Measurements on ScN (rock-salt, Fm-3m) find a smallest direct gap of 2.1 eV. According to GW (G0W0@PBE), h-ScN in P63/mmc has a calculated Eg (direct) of 2.195 eV.
According to HSE06@PBE, Mg3ZnS3Se in Pmm2 (-2% biaxial strain in the (001) plane) has a calculated Eg (direct) of 3.611 eV.
According to HSE06@PBE, K4ZnP2 in R-3m (+4.5% shear strain between [0001] and [1-100]) has a calculated Eg (direct) of 1.688 eV.
When Mg0.5Zn0.5O (alloy, P63mc) is measured, the band gap is 4.5 eV (film). At the HSE06@PBE level, ordered Mg₀.₅Zn₀.₅O in P3m1, trigonal (+2.4% biaxial strain parallel to (0001)) shows a calculated Eg (direct) of 3.422 eV.
At the HSE06@PBE level, the cesium oxide CsO in Immm, orthorhombic (-1% biaxial strain parallel to (100)) shows a calculated Eg (direct) of 3.512 eV.
According to HSE06@PBE, ordered AlSe₀.₅S₀.₅ in R3m, rhombohedral has a calculated Eg (direct) of 3.239 eV.
Experiment gives CsCu2Br3 (Cmcm) an optical gap of 3.89 eV (powder, photoluminescence excitation peak at room temperature). At the HSE06 level, the cesium copper bromide CsCu₂Br₃ in Cmcm, orthorhombic shows a calculated Eg (direct) of 3.457 eV.
At the PBE+D3(BJ) level, Cd4TeS3 in P-43m (+2.4% uniaxial strain along [111]) shows a calculated Eg (direct) of 0.670 eV.
At the HSE06@PBE level, ordered W₀.₂₅Mo₀.₇₅SSe in Pm, monoclinic (-3% biaxial strain parallel to (001)) shows a calculated Eg (direct) of 1.417 eV.
In experiments on BN (hexagonal (layered), P63/mmc), the smallest direct gap is 6.42 eV (film, 300 K, photocurrent excitation spectroscopy). At the GGA-PBE level, c-BN shows a calculated Eg (direct) of 8.860 eV.
At the HSE06@PBE level, KRbFBr in Pmmm, orthorhombic (3 GPa) shows a calculated Eg (direct) of 6.060 eV.
According to HSE06@PBE, K₂TaSbO₆ in R-3, rhombohedral (keeping the Ag₂TaSbO₆ lattice) has a calculated Eg (direct) of 4.869 eV.
At the HSEsol level, Zn₃S₂Se in P3m1, trigonal (P3m1 configuration, 17% heteroatomic pairs) shows a calculated Eg (direct) of 2.532 eV.
According to HSE06@PBE, ordered Si₀.₅Ge₀.₅ in R-3m, rhombohedral has a calculated Eg (direct) of 1.588 eV.
At the B3LYP level, Ge₂ZrSnO₆ in R3m, rhombohedral (+2% biaxial strain parallel to (10-10)) shows a calculated Eg (direct) of 4.375 eV.
At the GFN1-xTB (tight binding) level, ordered Ge₀.₆₂₅Si₀.₃₇₅ in Pmm2, orthorhombic (-1.5% uniaxial deformation along [100]) shows a calculated Eg (direct) of 0.306 eV.
At the PBE0@PBE level, the magnesium zinc oxide Mg₂ZnO₃ in C2/m, monoclinic shows a calculated Eg (direct) of 5.715 eV.
According to GGA-PBEsol, Cd2SSe in Pmc21 has a calculated Eg (direct) of 0.757 eV.
When ZrO2 (tetragonal, P42/nmc) is measured, the smallest direct gap is 5.87 eV (film, nanostructure, 5 nm layers in Al2O3 nanolaminate, Al2O3 absorption subtracted, optical transmission and reflection). According to HSE06@PBE, the zirconium oxide ZrO₂ in P4₂/nmc, tetragonal (+3.6% biaxial strain parallel to (001)) has a calculated Eg (direct) of 5.452 eV.
At the HSEsol level, the strontium tin sulfide SrSnS₃ in Pnma, orthorhombic (+4.5% uniaxial deformation along [100]) (remark: doubtful: the step to a band edge, which was taken from another method's bands, may not hold here) shows a calculated Eg (direct) of 1.873 eV.
According to PW91, a sheet of W3MoS7Te (-2.4% biaxial strain in its plane) has a calculated Eg (direct) of 1.724 eV.
According to GGA-PBEsol, the calcium bismuth oxide Ca₂Bi₂O₅ in P2₁/c, monoclinic has a calculated Eg (direct) of 1.737 eV.
At the GW (G0W0@PBE) level, HfTiO4 in P-421m (+1% uniaxial strain along [100]) shows a calculated Eg (direct) of 3.994 eV.
According to HSE06@PBE, K₆Cl₅I in Cmmm, orthorhombic has a calculated Eg (direct) of 5.651 eV.
Measurements on unstrained Zn0.25Cd0.75O (alloy, Fm-3m) find an optical gap of 2.8 eV. At the r²SCAN+D4 level, ordered Zn₀.₂₅Cd₀.₇₅O in P-43m, cubic (under uniaxial strain of +2.25% in the [001] direction, other dimensions fixed) shows a calculated Eg (direct) of 0.166 eV.
According to HSE06@PBE, ZrGeO4 in I-4m2 (at 2 GPa) has a calculated Eg (direct) of 5.204 eV.
Measurements on unstrained Cs2PtCl6 (Fm-3m) find an optical gap of 2.16 eV (powder). At the HSE06@PBE level, vacancy-ordered double perovskite Cs₂PtCl₆ (+1.5% biaxial strain parallel to (001), zero out-of-plane strain) shows a calculated Eg (direct) of 3.448 eV.
Measurements on GaAlO3 (alloy, R-3c) find a band gap of 6.45 eV (film, XPS energy-loss onset). At the GGA-PBEsol level, GaAlO3 in R-3 (+1.6% biaxial strain in the (0001) plane, other dimensions held) shows a calculated Eg (direct) of 3.413 eV.
At the HSEsol level, the indium gallium arsenide In₂GaAs₃ in Imm2, orthorhombic shows a calculated Eg (direct) of 0.506 eV.
In the lab, InAs0.5Sb0.5 (alloy, zinc blende, F-43m) shows a band gap of 0.11 eV (film, 5 K, magneto-infrared transmission). At the mBJ level, ordered InAs₀.₅Sb₀.₅ in P-4m2, tetragonal shows a calculated Eg (direct) of 0.191 eV.
At the PBEsol+D3(BJ) level, the lanthanum lutetium selenide LaLuSe₃ in P2₁/m, monoclinic (remark: doubtful: it relaxed to a cell whose proportions differ from the given one's by over 8%) shows a calculated Eg (direct) of 1.137 eV.
According to HSE06@PBE, ZnN₄H₈Br₂ in C2/m, monoclinic (-1% biaxial strain parallel to (001)) has a calculated Eg (direct) of 5.864 eV.